Formula & Space group & Case & Method & Volume [Å³ per atom] & observed \\
\hline
In$_2$La & Imma, #74 & - & DFT (r2SCAN) & 28.4 & - \\
SrNb2CN2 & P-3m1 & - & DFT (PBE) & 12.7 & - \\
Hf$_2$As$_2$S$_7$ & Pm, #6 & - & r2SCAN+rVV10 & 24.2 & - \\
SnCdLi$_2$Se$_4$ & Pmn2$_1$, #31 & - & r2SCAN+rVV10 & 25.8 & SnCdLi2Se4 (Pna21): volume 25.80 Å³/atom (293 K, diffraction) \\
Sc$_2$HCl & P3m1, #156 & - & DFT (r2SCAN) & 16.2 & - \\
BiAuLa & F$\bar{4}$3m, #216 & - & DFT (r2SCAN) & 30.1 & - \\
Cu$_7$Ba$_2$S$_6$ & Amm2, #38 & - & DFT (r2SCAN) & 18.6 & - \\
BOCl & Pca2$_1$, #29 & - & r2SCAN+D4 & 12.6 & - \\
Be$_3$LaKO$_5$ & P321, #150 & - & r2SCAN+rVV10 & 13.1 & - \\
HfP2S6 & R3 & - & vdW-DF3-opt2 & 22.9 & - \\
ZrS$_2$Cl$_2$ & P2$_1$/c, #14 & - & HSE06+D3 & 23.8 & - \\
EuRh2As2 & I4/mmm & - & DFT (r2SCAN) & 19.1 & - \\
OsLu$_2$Na & Fm$\bar{3}$m, #225 & - & r2SCAN+rVV10 & 20.4 & - \\
γ-In$_2$S$_3$ & P$\bar{3}$m1, #164 & - & r2SCAN+rVV10 & 22.7 & In2S3 (R-3c): volume 21.83 Å³/atom (diffraction) \\
HgPt$_2$Sc$_2$ & Pmma, #51 & no spin & r2SCAN+rVV10 & 18.6 & - \\
Nb2MoO6(SeO4)2 & C2 & - & HSE06+D3 & 14.3 & - \\